Task: estimate the TM result for La6Sb3Se2S [C2/m, no. 12] (uniaxial strain ε = +3% along [010]).
Answer: volume 31.5 Å³ per atom

Q: What does PET-OMat-S (machine-learned potential) give for ZnIn4N4S [R3m, no. 160]?
A: The elastic constant C44 is 29.48 GPa, the Poisson's ratio (Hill average) is 0.323, the longitudinal speed of sound in a polycrystal is 5.216 km/s, the transverse speed of sound in a polycrystal is 2.665 km/s and the elastic Debye temperature is 346.9 K.

Task: estimate the GW (G₀W₀@HSE06) result for Ca6Se3O2 [C2/m, no. 12] (+1% biaxial strain in (001), no Poisson relaxation).
Answer: theoretical band gap 1.49 eV

Task: estimate the DFT (LDA) result for L12 Ni3Ge [Pm-3m] (remark: without LO-TO splitting).
Answer: top optical phonon 305 cm⁻¹

Task: estimate the DFT-r2SCAN result for 2H-BaNiO3 [P63/mmc] (+2% biaxial strain in the (0001) plane).
Answer: lattice constant a 5.762 Å, lattice constant c 4.755 Å, density 5.926 g/cm³, mean distance to the nearest neighbour 2.074 Å, shortest distance from Ba to its first shell of neighbours 2.890 Å and longest distance from Ba to its first shell of neighbours 3.033 Å
Measurements on unstrained BaNiO3 (P63/mmc) find a = 5.625, c = 4.82 Å (powder X-ray diffraction).

Task: estimate the DFT-r2SCAN result for Cu2TlAlS4 [I-42m] (remark: doubtful: two programs disagree under PBEsol).
Answer: lattice thermal conductivity across the c axis at 300 K 6.066 W/(m K)

Q: What does vdW-DF3-opt1 give for MgAg2Cu [I4/mmm, no. 139] ((110) plane strained biaxially by +2.4%)?
A: The density of states within about 0.2 eV of the Fermi level is 0.297 states/eV per atom, the mean Fermi velocity is 12.10 10⁵ m/s and the mean in-plane stress, positive in tension is 3.600 GPa.

Q: What does DFT (LDA) give for Nb2AuC [R-3m, no. 166] ((10-10) plane strained biaxially by +0.5%)?
A: The theoretical band gap is 0.00 eV.

Q: What does DFT-r2SCAN give for Ba3BPO3 [P63/mmc, no. 194]?
A: The mean electronic relative permittivity is 4.694 and the long-wavelength refractive index (mean over directions) is 2.167.

Q: What does r²SCAN+rVV10 give for Ge2BiNbO6 [R3]?
A: The lowest optical phonon at the zone centre (negative if imaginary) is 32.42 cm⁻¹.

Task: estimate the PET-MAD-S 1.6 (machine-learned potential) result for Zr3O [R-3c, no. 167] (remark: without LO-TO splitting).
Answer: top optical phonon 407 cm⁻¹

Q: What does DFT-r2SCAN give for CsRhTe2 [R-3m]?
A: The density is 6.552 g/cm³, the mean distance to the nearest neighbour is 2.975 Å, the lattice constant a is 4.161 Å, the lattice constant c is 24.90 Å and the mean distance from the Cs site to its 6 nearest neighbours is 3.753 Å.

Task: estimate the BLYP result for TlAlPAs [Cm, no. 8] (in the InAlPAs lattice).
Answer: theoretical smallest direct gap 0.369 eV

Q: What does MACE-MPA-0+D3(BJ) (machine-learned potential) give for CdZn4S2Te3 [R3m, no. 160]?
A: The volume is 25.9 Å³ per atom.

Q: What does GAM give for Ba4BiTe2Br [I4/mmm, no. 139]?
A: The hole mass (harmonic mean over directions) is 0.367 m_e, the shear modulus (Hill average) is 13.60 GPa, the Young's modulus (Hill average) is 33.92 GPa, the elastic constant C11 is 52.87 GPa and the elastic constant C12 is 8.99 GPa.

Task: estimate the MACE-MPA-0 (machine-learned potential) result for K6OTe2 [Fm-3m, no. 225].
Answer: bulk modulus 12 GPa

Task: estimate the AM05 result for SnMg3SeTe3 [Pmm2].
Answer: mean electron mass 0.48 electron masses

Task: estimate the PET-MAD-S 1.6 (machine-learned potential) result for CdZnSn [P63mc, no. 186].
Answer: lowest optical phonon at the zone centre (negative if imaginary) 37.99 cm⁻¹

Q: What does HSEsol give for Na2CaGeCl6 [R3]?
A: The theoretical smallest direct gap is 4.997 eV.

Task: estimate the DFT-HSE06 result for BaAuO2 [P63/mmc, no. 194] (remark: doubtful: the run may have ended in a false, metastable or unconverged electronic or spin state).
Answer: lowest optical phonon at the zone centre (negative if imaginary) -536.8 cm⁻¹

Q: What does DFT-PBEsol give for GaIn3N3As [P3m1]?
A: The energy of formation is 0.05 eV per atom.

Q: What does DFT (LDA) give for CaSn2Se3 [P-3m1]?
A: The lowest optical phonon at the zone centre (negative if imaginary) is 60.90 cm⁻¹.

Q: What does DFT-PBEsol give for HfZr2 [P6/mmm, no. 191]?
A: The energy of formation is -0.04 eV per atom.

Task: estimate the EAM (force field) result for W2Al [P-3m1, no. 164] (remark: without LO-TO splitting).
Answer: top optical phonon 298 cm⁻¹